formula, symmetry, functional, volume [Å³ per atom], experiment
ordered AgSe3.5S5.5, #1, DFT (PBE), 33.3, -
ThURh6, #225, DFT (PBE), 16.8, -
Rb2CO2(C2O4), P2/m, DFT (r2SCAN), 17.2, -
CaCO2(SO4), #15, DFT (r2SCAN), 13.6, -
SrLaCuFeO5, #25, r2SCAN+U, 12.9, -
UTaB4, #65, DFT (PBE), 10.9, -
Heusler Ni2VGa, -, DFT (r2SCAN), 11.8, volume = 12.23 Å³/atom (diffraction)
CrRuO4, #109, DFT (r2SCAN), 10.2, -
KMn2Cl6, #121, r2SCAN+U+rVV10, 24.8, -
SbF5 (antimony(V) fluoride), #9, r2SCAN+D4, 14.2, -
MgOsSi, #43, DFT (r2SCAN), 13.9, -
Na9GaS6, I-4, DFT (r2SCAN), 22.8, -